Relaxed structures from a DFT study of Re on Y's site in YOF (R-3m)

They can include metastable forms and reference structures, such as a clean host or a free molecule. Learned potentials proposed many of the starting structures, and made any amorphous part.

A periodic cell (F44O44ReY43, charge -4), relaxed in r2SCAN:
132
Lattice="-1.8981 -1.0959 12.5995 -11.3886 2.1917 -6.2998 3.7962 -10.9587 -6.2998" pbc="T T T"
O -7.506 -8.736 -10.455
O -5.469 -7.555 -8.64
O -7.573 -4.354 -8.607
Y -3.838 -8.779 -8.015
Y -5.713 -5.532 -8.02
F -1.894 -9.884 -6.967
F -9.457 -3.277 -6.957
F -3.738 -6.545 -6.895
F -7.571 -6.371 -6.876
F -3.767 -8.718 -5.567
F -0.032 -8.739 -5.61
F -9.538 -5.477 -5.563
F -5.629 -5.47 -5.552
F -1.865 -5.475 -5.56
F -7.55 -2.213 -5.622
F -9.418 1.068 -5.648
F -7.591 -8.771 -5.409
Y -5.719 -9.859 -4.598
Y -7.595 -6.611 -4.595
Y -5.684 -3.307 -4.551
Y -7.583 -0.024 -4.567
Y 1.898 -9.954 -4.485
Y -1.928 -9.853 -4.549
Y -3.775 -6.571 -4.529
Y 0.027 -6.596 -4.527
Y -9.497 -3.282 -4.549
O -5.665 -7.66 -3.979
O -1.883 -7.65 -3.966
O 1.91 -7.618 -4.003
O -7.588 -4.395 -4.013
O -3.772 -4.379 -3.972
O -9.415 -1.135 -4.03
O -5.662 -1.123 -4.01
O -5.696 -9.868 -2.281
O -1.949 -9.849 -2.283
O 1.784 -9.687 -2.25
O -7.603 -6.592 -2.287
O -9.49 -3.32 -2.288
O -5.7 -3.311 -2.287
O -1.889 -3.3 -2.266
O -11.272 -0.194 -2.278
O -7.538 -0.025 -2.312
O -3.795 -0.009 -2.279
O -3.793 -6.579 -2.249
O -0.004 -6.565 -2.247
Y -9.505 -7.671 -1.7
Y -5.7 -7.684 -1.727
Y -1.881 -7.702 -1.708
Y 1.931 -7.663 -1.709
Y -7.604 -4.403 -1.746
Y -3.794 -4.388 -1.701
Y 0.011 -4.39 -1.698
Y -9.456 -1.095 -1.731
Y -5.686 -1.11 -1.722
Y -1.894 -1.103 -1.721
F -7.583 -8.767 -0.689
F -3.818 -8.778 -0.661
F -9.498 -5.468 -0.699
F -5.727 -5.5 -0.696
F -1.903 -5.491 -0.67
F -7.584 -2.22 -0.692
F -3.818 -2.223 -0.7
F 0.01 -2.202 -0.7
F -0.065 -8.741 -0.606
F -9.295 0.99 -0.588
F -1.946 -1.133 0.582
F -0.031 -10.952 0.746
F -5.687 -7.673 0.69
F -1.944 -7.691 0.717
F -9.483 -7.623 0.656
F -7.607 -4.38 0.655
F -3.847 -4.438 0.658
F 0.014 -4.439 0.679
F -9.501 -1.151 0.718
F -5.74 -1.125 0.658
Y -9.501 -5.491 1.735
Y -5.708 -5.478 1.75
Y -11.386 -2.207 1.741
Y -7.579 -2.203 1.73
Y -7.574 -8.766 1.793
Y -3.814 -8.785 1.77
Y -0.017 -8.777 1.756
Y -1.919 -5.522 1.757
Y -0.066 -2.165 1.8
Y -3.71 -2.149 1.825
O -1.949 -3.43 2.218
O -3.94 0.015 2.228
O -5.654 -9.913 2.279
O -1.917 -9.874 2.326
O 1.864 -9.851 2.33
O -3.832 -6.601 2.315
O -0.004 -6.593 2.31
O -7.609 -6.533 2.27
O -9.489 -3.292 2.292
O -5.724 -3.315 2.281
O -11.382 -0.04 2.327
O -7.616 -0.016 2.287
Re -0.976 -0.573 3.899
O -3.794 -8.775 4.042
O -0.022 -8.767 4.042
O -5.702 -5.502 4.022
O -1.916 -5.535 4.016
O -3.937 -2.29 4.041
O -11.375 -2.209 4.035
O -7.601 -2.2 4.003
Y -1.898 -3.184 4.53
Y -3.708 -0.071 4.534
Y -1.907 -9.869 4.604
Y -3.802 -6.574 4.588
Y -0.026 -6.555 4.576
Y -9.479 -3.303 4.562
Y -5.731 -3.327 4.573
Y -11.376 -0.013 4.598
Y -7.579 -0.005 4.56
F -0.008 -10.966 5.6
F -1.907 -7.674 5.647
F -7.598 -4.397 5.647
F -9.455 -1.118 5.604
F -5.729 -1.121 5.649
F -3.817 -4.424 5.664
F 0.001 -4.448 5.671
F -1.974 -1.14 5.793
F -0.008 -6.585 6.994
F -5.686 -3.311 7.01
F -1.891 -3.323 7.04
F -7.572 -0.01 6.987
Y -3.771 -4.391 8.048
Y -5.683 -1.1 8.037
Y -1.868 -1.086 8.066
O -1.885 -5.49 8.629
O -3.792 -2.203 8.606
O -1.886 -1.099 10.338

A periodic cell (F44O44ReY43, charge -3, atomic moments summing to 1 μB), relaxed in r2SCAN:
132
Lattice="-1.8981 -1.0959 12.5995 -11.3886 2.1917 -6.2998 3.7962 -10.9587 -6.2998" pbc="T T T"
O -7.487 -8.722 -10.481
O -5.463 -7.555 -8.656
O -7.581 -4.363 -8.611
Y -3.833 -8.78 -8.021
Y -5.711 -5.535 -8.024
F -1.888 -9.888 -6.971
F -9.465 -3.288 -6.961
F -3.735 -6.55 -6.903
F -7.575 -6.383 -6.889
F -9.419 1.065 -5.651
F -0.02 -8.76 -5.605
F -3.759 -8.727 -5.572
F -9.543 -5.475 -5.57
F -5.63 -5.471 -5.562
F -1.861 -5.479 -5.564
F -7.567 -2.207 -5.619
F -7.577 -8.765 -5.401
Y -5.713 -9.857 -4.605
Y -1.921 -9.863 -4.559
Y -7.592 -6.607 -4.599
Y -5.686 -3.309 -4.557
Y -7.584 -0.023 -4.571
Y 1.903 -9.945 -4.518
Y -3.771 -6.576 -4.534
Y 0.029 -6.599 -4.527
Y -9.496 -3.282 -4.548
O -5.659 -7.657 -3.982
O -1.875 -7.668 -3.968
O 1.914 -7.65 -3.996
O -7.59 -4.39 -4.015
O -3.771 -4.379 -3.978
O -9.445 -1.117 -4.017
O -5.662 -1.123 -4.018
O -5.692 -9.867 -2.289
O -1.921 -9.87 -2.279
O -7.596 -6.589 -2.292
O -3.78 -6.579 -2.254
O 0.009 -6.577 -2.251
O -9.493 -3.302 -2.287
O -5.696 -3.308 -2.29
O -1.885 -3.299 -2.268
O -11.334 -0.166 -2.26
O -7.548 -0.028 -2.321
O -3.789 -0.013 -2.283
O 1.792 -9.755 -2.245
Y -7.602 -4.399 -1.75
Y -9.497 -7.669 -1.709
Y -5.69 -7.68 -1.735
Y -1.878 -7.697 -1.711
Y 1.939 -7.679 -1.705
Y -3.791 -4.392 -1.711
Y 0.014 -4.395 -1.704
Y -9.465 -1.079 -1.725
Y -5.69 -1.108 -1.734
Y -1.885 -1.102 -1.727
F -7.573 -8.764 -0.692
F -3.802 -8.783 -0.67
F -9.494 -5.461 -0.702
F -5.715 -5.494 -0.695
F -1.896 -5.492 -0.667
F -7.589 -2.207 -0.697
F -3.815 -2.221 -0.698
F 0.008 -2.202 -0.693
F -0.049 -8.766 -0.633
F -9.303 0.994 -0.602
F -1.949 -1.137 0.603
F -0.018 -10.968 0.714
F -5.669 -7.668 0.686
F -1.924 -7.689 0.711
F -9.482 -7.621 0.65
F -7.598 -4.37 0.655
F -3.832 -4.424 0.666
F 0.004 -4.423 0.689
F -9.501 -1.151 0.711
F -5.724 -1.127 0.662
Y -9.495 -5.492 1.733
Y -5.702 -5.478 1.746
Y -11.382 -2.204 1.742
Y -7.588 -2.201 1.726
Y -7.542 -8.751 1.777
Y -3.797 -8.79 1.764
Y -0.005 -8.775 1.755
Y -1.916 -5.513 1.753
Y -3.745 -2.173 1.79
Y -0.053 -2.165 1.775
O -5.641 -9.913 2.267
O -1.901 -9.881 2.314
O 1.867 -9.854 2.323
O -3.817 -6.597 2.312
O -0.011 -6.584 2.314
O -7.6 -6.527 2.262
O -1.954 -3.401 2.255
O -9.489 -3.294 2.29
O -5.71 -3.306 2.284
O -11.381 -0.041 2.321
O -7.604 -0.016 2.285
O -3.914 -0.009 2.259
Re -0.859 -0.509 3.894
O -3.787 -8.779 4.033
O -0.017 -8.767 4.039
O -5.695 -5.5 4.019
O -1.917 -5.509 4.026
O -3.902 -2.272 4.047
O -11.377 -2.211 4.034
O -7.594 -2.204 4
Y -1.931 -3.245 4.543
Y -3.765 -0.073 4.542
Y -1.902 -9.871 4.595
Y -3.805 -6.59 4.586
Y -0.018 -6.562 4.577
Y -9.482 -3.308 4.558
Y -5.728 -3.33 4.572
Y -11.374 -0.013 4.59
Y -7.588 -0.007 4.554
F -0.004 -10.972 5.605
F -1.902 -7.679 5.645
F -7.597 -4.392 5.639
F -9.452 -1.119 5.597
F -5.714 -1.12 5.632
F -3.807 -4.421 5.651
F -0.009 -4.438 5.653
F -1.898 -1.106 5.759
F -0.005 -6.59 6.997
F -5.68 -3.31 6.998
F -1.898 -3.315 7.014
F -7.562 -0.017 6.976
Y -5.679 -1.107 8.037
Y -3.771 -4.394 8.051
Y -1.858 -1.084 8.054
O -1.882 -5.491 8.624
O -3.784 -2.203 8.603
O -1.88 -1.097 10.332

A periodic cell (F44O44ReY43, charge -1, atomic moments summing to 2.9 μB), relaxed in r2SCAN with forces of up to 0.12 eV/Å left:
132
Lattice="-1.8981 -1.0959 12.5995 -11.3886 2.1917 -6.2998 3.7962 -10.9587 -6.2998" pbc="T T T"
O -7.595 -8.765 -10.326
O -5.638 -7.594 -8.587
O -7.572 -4.354 -8.629
Re -6.862 -9.191 -8.547
Y -3.751 -8.792 -8.061
Y -5.724 -5.457 -8.012
F -1.875 -9.87 -6.987
F -3.772 -6.588 -6.984
F -9.468 -3.294 -6.978
F -7.581 -6.377 -6.909
F -3.789 -8.783 -5.629
F 0.006 -8.773 -5.603
F -9.534 -5.482 -5.584
F -5.627 -5.468 -5.59
F -1.884 -5.48 -5.608
F -7.569 -2.2 -5.614
F -9.484 1.083 -5.634
F -7.587 -8.768 -5.448
Y -1.896 -9.882 -4.557
Y -7.582 -6.614 -4.6
Y -3.772 -6.578 -4.565
Y 0.019 -6.583 -4.557
Y -9.472 -3.332 -4.577
Y -5.676 -3.299 -4.561
Y -7.596 -0.002 -4.552
Y -5.711 -9.852 -4.545
Y 1.861 -9.848 -4.516
O -5.651 -7.662 -3.994
O -1.886 -7.684 -4.008
O 1.927 -7.634 -4.047
O -7.572 -4.401 -4.018
O -3.767 -4.386 -3.992
O -9.47 -1.161 -4.034
O -5.684 -1.103 -4.008
O 1.694 -9.752 -2.363
O -5.684 -9.867 -2.282
O -1.895 -9.875 -2.29
O -7.579 -6.596 -2.291
O -3.768 -6.578 -2.283
O 0.014 -6.589 -2.287
O -9.472 -3.316 -2.299
O -5.675 -3.305 -2.291
O -1.873 -3.293 -2.283
O -11.432 -0.087 -2.293
O -7.536 -0.032 -2.275
O -3.779 -0.011 -2.292
Y -9.447 -1.13 -1.767
Y -9.484 -7.681 -1.734
Y -5.674 -7.669 -1.742
Y -1.87 -7.691 -1.732
Y 1.929 -7.717 -1.732
Y -7.574 -4.411 -1.748
Y -3.772 -4.393 -1.731
Y 0.021 -4.412 -1.738
Y -5.66 -1.12 -1.734
Y -1.876 -1.094 -1.737
F -7.566 -8.775 -0.683
F -3.781 -8.775 -0.684
F -9.479 -5.494 -0.692
F -5.68 -5.489 -0.69
F -1.882 -5.486 -0.679
F -7.588 -2.217 -0.704
F -3.77 -2.202 -0.685
F 0.02 -2.215 -0.689
F -0.045 -8.749 -0.627
F -9.514 1.1 -0.612
F -0.032 -10.931 0.717
F -9.467 -7.704 0.686
F -5.672 -7.668 0.675
F -1.913 -7.658 0.706
F -7.583 -4.393 0.669
F -3.792 -4.4 0.684
F 0.009 -4.406 0.679
F -9.474 -1.094 0.667
F -5.711 -1.116 0.661
F -1.855 -1.103 0.686
Y -7.529 -8.76 1.688
Y -3.762 -8.763 1.731
Y -0.005 -8.767 1.747
Y -9.476 -5.48 1.718
Y -5.693 -5.481 1.741
Y 0.025 -2.257 1.691
Y -11.378 -2.205 1.725
Y -7.589 -2.191 1.723
Y -3.796 -2.207 1.721
Y -1.901 -5.487 1.75
O -3.824 -0.05 2.249
O -5.634 -9.851 2.264
O -1.898 -9.87 2.31
O 1.877 -9.853 2.307
O -7.576 -6.585 2.277
O -3.802 -6.576 2.305
O -0.009 -6.569 2.309
O -9.478 -3.279 2.275
O -5.705 -3.3 2.278
O -1.888 -3.301 2.277
O -11.377 -0.037 2.303
O -7.594 -0.006 2.296
O -3.778 -8.773 4.013
O 0 -8.764 4.027
O -5.696 -5.476 4.016
O -1.91 -5.481 4.024
O -11.376 -2.207 4.01
O -7.591 -2.196 4.002
O -3.817 -2.227 3.972
Y -1.88 -9.872 4.577
Y -3.803 -6.578 4.575
Y -0.003 -6.571 4.571
Y -9.486 -3.293 4.56
Y -5.697 -3.287 4.559
Y -1.937 -3.274 4.587
Y -11.378 -0.012 4.558
Y -7.572 -0.01 4.57
Y -3.753 -0.009 4.57
F 0.005 -10.965 5.608
F -1.898 -7.678 5.623
F -7.59 -4.381 5.621
F -3.806 -4.385 5.628
F 0.022 -4.387 5.601
F -9.479 -1.102 5.62
F -5.689 -1.12 5.622
F -2.068 -1.201 5.688
F 0.008 -6.564 6.968
F -5.687 -3.3 6.993
F -1.878 -3.344 7.009
F -7.573 -0.011 6.984
Y -3.779 -4.384 8.045
Y -5.68 -1.104 8.034
Y -1.869 -1.082 8
O -1.887 -5.497 8.601
O -3.78 -2.197 8.589
O -1.879 -1.105 10.313

A periodic cell (F44O44ReY43, charge +1, atomic moments summing to 2.9 μB), relaxed in r2SCAN:
132
Lattice="-1.8981 -1.0959 12.5995 -11.3886 2.1917 -6.2998 3.7962 -10.9587 -6.2998" pbc="T T T"
O -7.598 -8.648 -10.226
O -7.6 -4.388 -8.587
O -5.727 -7.855 -8.522
Re -7.597 -8.612 -8.222
Y -3.751 -8.823 -8.008
Y -5.686 -5.469 -8.025
F -7.594 -6.63 -7.183
F -1.885 -9.889 -6.986
F -3.835 -6.587 -7.032
F -9.499 -3.288 -6.989
F -7.596 -8.797 -6.029
F -0.007 -8.763 -5.621
F -3.73 -8.719 -5.589
F -9.45 -5.492 -5.648
F -5.742 -5.502 -5.647
F -1.913 -5.493 -5.639
F -7.627 -2.173 -5.596
F -9.54 1.132 -5.583
Y -1.909 -9.867 -4.559
Y 1.84 -9.851 -4.605
Y -7.595 -6.565 -4.58
Y -3.799 -6.588 -4.579
Y -0.013 -6.573 -4.564
Y -5.694 -3.287 -4.568
Y -7.585 0.002 -4.57
Y -9.493 -3.267 -4.549
O -5.735 -7.7 -4.06
O -1.886 -7.665 -3.997
O 1.887 -7.71 -3.984
O -7.598 -4.384 -4.015
O -3.81 -4.399 -4.021
O -9.553 -1.059 -3.958
O -5.685 -1.108 -4.028
O -5.695 -9.862 -2.3
O -1.917 -9.874 -2.288
O -7.589 -6.572 -2.313
O -3.813 -6.588 -2.315
O 0.006 -6.576 -2.285
O -9.474 -3.273 -2.284
O -5.689 -3.294 -2.292
O -1.902 -3.289 -2.301
O -7.547 -0.029 -2.341
O -3.784 -0.002 -2.302
O 1.925 -10.032 -2.221
O -11.384 0.362 -2.23
Y -9.482 -7.674 -1.758
Y -5.696 -7.68 -1.758
Y -1.892 -1.097 -1.758
Y -1.902 -7.677 -1.736
Y 1.882 -7.656 -1.726
Y -7.593 -4.383 -1.734
Y -3.797 -4.393 -1.744
Y -0.01 -4.385 -1.739
Y -9.451 -1.055 -1.702
Y -5.672 -1.11 -1.743
F -7.587 -8.767 -0.687
F -3.799 -8.759 -0.683
F 0.028 -8.778 -0.732
F -9.494 -5.489 -0.688
F -5.684 -5.478 -0.682
F -1.904 -5.481 -0.692
F -7.589 -2.177 -0.685
F -3.769 -2.187 -0.683
F 0 -2.182 -0.676
F -9.212 0.927 -0.571
F -0.061 -10.907 0.706
F -9.487 -7.687 0.673
F -5.7 -7.665 0.676
F -1.872 -7.671 0.68
F -7.607 -4.419 0.692
F -3.766 -4.366 0.707
F -0.001 -4.354 0.689
F -9.524 -1.198 0.718
F -5.681 -1.109 0.694
F -1.855 -1.064 0.71
Y -7.538 -8.758 1.7
Y -3.781 -8.764 1.733
Y 0.004 -8.772 1.719
Y -9.491 -5.495 1.74
Y -5.684 -5.482 1.732
Y -1.883 -5.468 1.744
Y -11.394 -2.198 1.737
Y -7.606 -2.209 1.734
Y -3.808 -2.195 1.726
Y -0.002 -2.162 1.725
Y -9.48 1.08 1.692
O 1.939 -9.891 2.239
O -11.393 0.046 2.25
O -1.902 -9.854 2.294
O -5.687 -9.85 2.297
O -7.588 -6.626 2.332
O -3.787 -6.572 2.283
O 0.018 -6.567 2.28
O -9.498 -3.324 2.308
O -5.711 -3.305 2.274
O -1.835 -3.251 2.342
O -7.605 -0.01 2.272
O -3.798 0.009 2.298
O -3.786 -8.765 4.018
O 0.025 -8.767 3.98
O -5.698 -5.483 4.006
O -1.897 -5.47 4.007
O -11.402 -2.175 3.986
O -7.611 -2.196 4.008
O -3.843 -2.219 3.953
Y -11.393 0.015 4.533
Y -1.888 -9.857 4.55
Y -3.786 -6.577 4.559
Y 0.011 -6.562 4.554
Y -9.505 -3.287 4.561
Y -5.715 -3.299 4.556
Y -1.935 -3.249 4.592
Y -3.84 -0.059 4.591
Y -7.612 -0.001 4.56
F -0.002 -4.267 5.49
F -0.004 -10.952 5.618
F -1.871 -7.67 5.609
F -7.615 -4.4 5.61
F -3.787 -4.363 5.599
F -9.528 -1.085 5.622
F -5.704 -1.124 5.615
F -2.172 -1.263 5.72
F 0.008 -6.54 6.968
F -1.872 -3.383 7.018
F -5.698 -3.311 6.975
F -7.601 -0.003 6.982
Y -3.801 -4.396 8.026
Y -5.697 -1.097 8.027
Y -1.914 -1.111 7.988
O -1.91 -5.507 8.599
O -3.793 -2.198 8.566
O -1.905 -1.093 10.3

A periodic cell (F44O44ReY43, charge +3, atomic moments summing to 1 μB), relaxed in r2SCAN:
132
Lattice="-1.8981 -1.0959 12.5995 -11.3886 2.1917 -6.2998 3.7962 -10.9587 -6.2998" pbc="T T T"
O -7.624 -8.77 -10.239
O -7.591 -4.322 -8.634
O -6.011 -7.911 -8.479
Re -7.629 -8.773 -8.299
Y -3.701 -8.864 -7.984
Y -5.721 -5.389 -7.988
F -3.935 -6.679 -7.155
F -1.876 -9.897 -6.995
F -9.469 -3.243 -6.998
F -7.575 -6.328 -6.944
F -7.551 -8.791 -6.242
F -1.951 -5.552 -5.68
F 0.018 -8.799 -5.647
F -3.69 -8.728 -5.592
F -5.608 -5.453 -5.609
F -9.539 -5.421 -5.609
F -7.638 -2.143 -5.573
F -9.539 1.126 -5.604
Y 1.858 -9.831 -4.757
Y -3.782 -6.589 -4.576
Y 0.004 -6.589 -4.569
Y -7.559 -6.527 -4.616
Y -5.668 -3.287 -4.557
Y -7.58 -0.012 -4.56
Y -1.874 -9.867 -4.541
Y -9.476 -3.28 -4.527
O -5.725 -7.708 -4.097
O -1.846 -7.683 -3.993
O -7.578 -4.381 -4.024
O -3.77 -4.397 -3.999
O -5.67 -1.106 -4.019
O 1.909 -7.78 -3.948
O -9.575 -1.051 -3.921
O -5.678 -9.862 -2.327
O -1.904 -9.894 -2.279
O -7.554 -6.575 -2.32
O -3.786 -6.608 -2.335
O 0.031 -6.556 -2.284
O -9.434 -3.298 -2.258
O -5.666 -3.305 -2.288
O -1.878 -3.289 -2.312
O -7.514 -0.057 -2.332
O -3.763 -0.004 -2.311
O 2.248 -10.029 -2.064
O -11.307 0.379 -2.128
Y -9.444 -7.672 -1.817
Y -5.67 -7.681 -1.787
Y -0.003 -4.375 -1.779
Y -1.884 -1.111 -1.792
Y -1.878 -7.678 -1.743
Y 1.931 -7.532 -1.68
Y -7.55 -4.414 -1.729
Y -3.769 -4.402 -1.739
Y -9.351 -1.138 -1.666
Y -5.622 -1.128 -1.738
F 0.155 -8.851 -0.84
F -7.576 -8.777 -0.713
F -3.783 -8.761 -0.681
F -9.48 -5.53 -0.689
F -5.638 -5.49 -0.67
F -1.897 -5.491 -0.694
F -3.749 -2.203 -0.68
F 0.02 -2.192 -0.696
F -7.523 -2.194 -0.647
F -9.201 0.945 -0.615
F -0.027 -10.93 0.685
F -9.468 -7.74 0.67
F -5.712 -7.692 0.662
F -1.809 -7.698 0.651
F -7.588 -4.458 0.709
F -3.727 -4.356 0.747
F 0.006 -4.374 0.666
F -9.488 -1.176 0.694
F -5.589 -1.072 0.742
F -1.851 -1.08 0.672
Y -7.529 -8.75 1.602
Y 0.013 -2.26 1.589
Y -3.785 -8.781 1.726
Y 0.029 -8.771 1.706
Y -9.473 -5.484 1.729
Y -5.673 -5.491 1.739
Y -1.879 -5.498 1.747
Y -11.382 -2.194 1.701
Y -7.577 -2.204 1.741
Y -3.783 -2.202 1.745
Y -9.434 1.075 1.681
O 1.989 -9.893 2.186
O -11.372 0.066 2.193
O -1.894 -9.858 2.266
O -3.783 -6.605 2.27
O 0.012 -6.554 2.312
O -9.482 -3.296 2.277
O -5.693 -3.311 2.272
O -7.571 -0.004 2.269
O -5.762 -9.824 2.362
O -7.584 -6.682 2.362
O -1.79 -3.244 2.381
O -3.663 0.057 2.39
O 0.05 -8.784 3.946
O -11.403 -2.153 3.938
O -3.772 -8.805 4.008
O -5.703 -5.483 4.015
O -1.925 -5.508 4.018
O -7.598 -2.181 4.008
O -3.853 -2.234 3.98
Y -1.868 -9.864 4.515
Y -3.805 -6.622 4.55
Y -9.504 -3.234 4.543
Y -11.378 0.023 4.483
Y 0.022 -6.592 4.557
Y -2 -3.351 4.619
Y -5.732 -3.309 4.558
Y -3.887 -0.088 4.626
Y -7.615 0.006 4.561
F 0.009 -4.255 5.458
F 0.023 -10.953 5.585
F -1.852 -7.702 5.603
F -7.645 -4.379 5.608
F -3.799 -4.401 5.601
F -2.074 -1.225 5.615
F -9.534 -1.073 5.608
F -5.705 -1.105 5.621
F 0.029 -6.573 6.974
F -1.88 -3.356 6.98
F -5.7 -3.316 6.958
F -7.644 0.005 7.005
Y -3.802 -4.407 8.016
Y -5.696 -1.106 8.023
Y -1.92 -1.122 7.971
O -3.789 -2.207 8.542
O -1.907 -5.518 8.552
O -1.896 -1.101 10.263

A periodic cell (F22O22ReY21, charge +4), relaxed in HSE06 with forces of up to 0.28 eV/Å left:
66
Lattice="7.5924 -6.5752 0 -7.5924 -2.1917 6.2998 -1.8981 -7.6711 -6.2998" pbc="T T T"
F -0.1 -8.745 -5.559
Y 3.678 -13.084 -4.803
Y 1.852 -9.866 -4.49
O 2.033 -14.158 -3.881
O 3.793 -11.127 -3.905
O -1.934 -7.613 -3.853
O 1.759 -7.62 -3.905
O -0.09 -10.893 -3.835
O 5.703 -9.752 -2.39
O -0.012 -13.207 -2.272
O 1.998 -9.867 -2.295
O -1.883 -9.401 -2.044
Re -1.899 -7.664 -2.015
O -3.413 -6.798 -1.975
O -0.372 -6.824 -2.025
Y 3.89 -10.833 -1.678
Y -5.765 -7.778 -1.684
Y -0.014 -4.263 -1.713
Y -3.962 -11.037 -1.631
Y 0.181 -11.044 -1.628
Y 2.009 -7.743 -1.642
F 1.731 -5.561 -0.892
F 2.079 -12.133 -0.849
F -1.926 -11.847 -0.845
F -7.583 -8.8 -0.696
F 3.859 -8.753 -0.666
F -0.008 -2.199 -0.715
F -5.767 -12.037 -0.65
F -4.049 -8.966 -0.582
F 0.302 -8.967 -0.561
F -1.85 -5.146 -0.612
F -1.872 -7.661 -0.043
F -1.911 -14.237 0.61
F 0.047 -11.225 0.704
F -5.771 -7.622 0.689
F 5.788 -7.618 0.696
F 3.663 -4.396 0.672
F 0.121 -4.326 0.719
F -3.858 -11.104 0.833
F 2.048 -7.55 0.767
F -3.8 -4.325 0.774
Y -7.537 -8.722 1.547
Y 0.008 -2.274 1.578
Y -1.899 -12.068 1.723
Y -3.859 -8.819 1.734
Y 0.053 -8.765 1.706
Y -5.664 -5.489 1.747
Y -1.912 -5.405 1.747
Y 3.824 -8.743 1.767
Y 1.88 -5.473 1.807
O -1.88 -9.778 2.159
O -3.74 -6.639 2.214
O -0.07 -6.569 2.226
O 1.885 -9.857 2.257
O -7.622 -6.744 2.416
O -1.779 -3.214 2.414
O -3.798 -8.805 3.983
O 0 -8.728 3.986
O -5.694 -5.465 3.953
O -1.978 -5.477 4.005
O -3.858 -2.226 3.963
Y -1.88 -9.797 4.463
Y -3.849 -6.606 4.493
Y -0.062 -6.552 4.495
Y -5.728 -3.291 4.501
F -1.964 -7.639 5.57

A periodic cell (F22O22ReY21, charge +3, net moment 1 μB), relaxed in HSE06 with forces of up to 0.18 eV/Å left:
66
Lattice="7.5924 -6.5752 0 -7.5924 -2.1917 6.2998 -1.8981 -7.6711 -6.2998" pbc="T T T"
F -0.073 -8.765 -5.565
Y 3.719 -13.113 -4.755
Y -1.889 -9.903 -4.66
Y 1.865 -9.874 -4.505
O 2.027 -14.159 -3.877
O 3.792 -11.116 -3.916
O -0.068 -10.913 -3.866
O -1.962 -7.628 -3.919
O 1.803 -7.629 -3.941
O 5.697 -9.761 -2.374
O -0.016 -13.199 -2.265
O 1.985 -9.865 -2.309
O -0.33 -6.829 -2.156
O -1.819 -9.437 -2.127
Re -1.934 -7.662 -1.998
O -3.429 -6.763 -1.995
Y -3.931 -11.014 -1.659
Y 0.144 -11.005 -1.653
Y 3.876 -10.844 -1.686
Y -5.772 -7.77 -1.674
Y 1.958 -7.725 -1.675
Y -0.022 -4.299 -1.708
F 1.752 -5.544 -0.862
F 2.052 -12.115 -0.834
F -1.927 -11.871 -0.842
F -5.744 -12.035 -0.663
F -7.59 -8.803 -0.666
F 3.821 -8.761 -0.679
F -0.012 -2.205 -0.698
F -4.026 -8.951 -0.605
F -1.853 -5.158 -0.608
F 0.334 -8.967 -0.543
F -1.849 -7.68 0.024
F -1.905 -14.209 0.615
F 0.033 -11.205 0.698
F -5.77 -7.626 0.7
F 5.734 -7.649 0.671
F 3.683 -4.396 0.669
F 0.108 -4.326 0.735
F -3.838 -11.097 0.809
F 2.044 -7.546 0.77
F -3.81 -4.328 0.769
Y -7.571 -8.747 1.639
Y -1.895 -12.069 1.733
Y -3.842 -8.806 1.724
Y 0.035 -8.756 1.707
Y -1.906 -5.416 1.737
Y 3.812 -8.741 1.77
Y -5.677 -5.493 1.757
Y 1.886 -5.467 1.808
O -1.882 -9.789 2.179
O -3.741 -6.63 2.219
O -0.063 -6.571 2.238
O 1.872 -9.855 2.264
O -7.611 -6.707 2.405
O -1.8 -3.225 2.397
O -3.803 -8.797 3.987
O -0.007 -8.732 3.997
O -5.694 -5.469 3.969
O -1.966 -5.475 4.005
O -3.864 -2.222 3.97
Y -1.89 -9.803 4.481
Y -3.839 -6.604 4.498
Y -0.055 -6.553 4.508
Y -5.735 -3.293 4.516
F -1.952 -7.641 5.597

A periodic cell (F22O22ReY21, charge +2, net moment 2 μB), relaxed in HSE06 with forces of up to 0.13 eV/Å left:
66
Lattice="7.5924 -6.5752 0 -7.5924 -2.1917 6.2998 -1.8981 -7.6711 -6.2998" pbc="T T T"
F -0.038 -8.783 -5.59
Y 3.762 -13.14 -4.655
Y -1.89 -9.879 -4.62
Y 1.877 -9.874 -4.519
O -1.916 -7.646 -3.97
O 1.984 -14.178 -3.912
O 3.79 -11.077 -3.942
O -0.057 -10.92 -3.884
O 1.823 -7.628 -3.949
O 5.693 -9.778 -2.364
O -0.01 -13.187 -2.27
O 1.971 -9.87 -2.313
O -1.889 -9.506 -2.176
O -0.294 -6.772 -2.164
O -3.495 -6.751 -2.137
Re -1.898 -7.67 -1.983
Y 5.699 -7.622 -1.796
Y -3.89 -10.984 -1.687
Y 0.103 -10.983 -1.672
Y 3.865 -10.902 -1.705
Y -5.724 -7.743 -1.692
Y 1.946 -7.722 -1.689
Y -0.024 -4.318 -1.702
F 2.012 -12.094 -0.814
F -1.923 -11.908 -0.814
F 1.782 -5.533 -0.835
F -5.71 -12.031 -0.678
F -7.574 -8.795 -0.667
F 3.808 -8.78 -0.687
F -0.015 -2.203 -0.693
F -4.042 -8.943 -0.592
F 0.279 -8.941 -0.573
F -1.87 -5.174 -0.611
F -1.885 -7.664 0.132
F -1.888 -14.201 0.631
F 0.023 -11.163 0.705
F 5.713 -7.663 0.68
F -5.762 -7.613 0.706
F 2.014 -7.57 0.75
F 3.694 -4.385 0.68
F 0.099 -4.336 0.733
F -3.822 -11.074 0.8
F -3.826 -4.347 0.763
Y -1.897 -12.064 1.738
Y -7.581 -8.754 1.662
Y -3.827 -8.788 1.718
Y 0.019 -8.754 1.702
Y -1.905 -5.44 1.725
Y 3.803 -8.751 1.757
Y -5.685 -5.493 1.766
Y 1.891 -5.469 1.797
O -1.884 -9.795 2.204
O -3.75 -6.62 2.246
O -0.053 -6.578 2.248
O 1.865 -9.853 2.27
O -7.603 -6.684 2.399
O -1.821 -3.249 2.366
O -3.797 -8.791 3.998
O -0.008 -8.737 4.003
O -5.69 -5.468 3.986
O -1.942 -5.476 4.005
O -3.849 -2.215 3.962
Y -3.818 -6.593 4.524
Y -0.041 -6.558 4.523
Y -5.724 -3.286 4.526
F -1.933 -7.646 5.634
